Computed values

Crystal  Space group  Case  Theory  Remark  Result  experiment
Hf2FeCu  Fm-3m  -  TASK  -  density of states within about 0.4 eV of the Fermi level 0.745 states/eV per atom; spin polarisation near the Fermi level -31.92 %; largest spin moment on one atom 2.146 μB  -
PbSnSSe  Cm  Se-site P (next to 2 Pb and 3 Sn), 1 in 6  LDA  -  substitution energy 1.53 eV  -
ZrPtSSe3  Cm  -  HSE06+D3  -  mean spacing of the layers 6.253 Å  -
Cu2SiSSe2  Cmc2_1  Si-site In, 1 in 6  r2SCAN  -  lattice constant a 11.49 Å; lattice constant b 6.604 Å; lattice constant c 6.298 Å; mean distance from the doped site to its 4 nearest neighbours 2.520 Å; change in volume per atom 2.198 %  -
ordered Mg0.5Zn0.5Zr2  P4/mmm  -  SevenNet-l3i5 (machine-learned potential)  -  elastic constant C44 43.41 GPa; Poisson's ratio (Hill average) 0.358; longitudinal speed of sound in a polycrystal 4.348 km/s; transverse speed of sound in a polycrystal 2.043 km/s; elastic Debye temperature 245.0 K  -
CoPt2Cu2  R3m  (11-20) facet, 4.0 Å film  HSE06  -  work function 4.44 eV  -
bridgmanite (magnesium metasilicate)  -  -  PBEsol  -  lattice constant a 4.944 Å; lattice constant b 6.917 Å; lattice constant c 4.789 Å  a = 4.929, b = 6.9, c = 4.779 Å (diffraction, on the paper's own axes)
InGa4Al3N8  Cm  neutral Al vacancy defect (site 2 of 3), 32-atom cell  r²SCAN+rVV10  -  net spin moment of the cell 3 μB; largest spin moment on one atom 0.649 μB  -
Mn7Fe9  Pm-3m  Fe-site Cr (next to 8 Fe), 1 in 18  r2SCAN  doubtful: it includes the strain energy of another functional's geometry  substitution energy -0.04 eV  -
Rb2TeBr4I2  I4/m  -  PBEsol  without LO-TO splitting  highest zone-center phonon frequency 184 cm-1  -
La4CoTe2  I4/mmm  (100) facet, 9.7 Å film  r2SCAN  -  mean distance to the nearest neighbour 2.882 Å; distance between the film's outermost nuclei 8.431 Å; shortest distance between two atoms 2.336 Å  -
NbW2Mo2S10  Cm  two-dimensional (2D) nanosheet, 2 layers  HSE06+D3(BJ)  -  density of states within about 0.2 eV of the Fermi level 0.174 states/eV per atom  -